DFT results

## rutile tin(IV) oxide in P42/mnm, +3.6% equibiaxial strain in (001)
PET-OMat-S+D3(BJ) (machine-learned potential) results
cell volume per atom: 13.0 Å3/atom
expt.: unstrained SnO2 (P42/mnm): volume 11.91 Å³/atom (diffraction)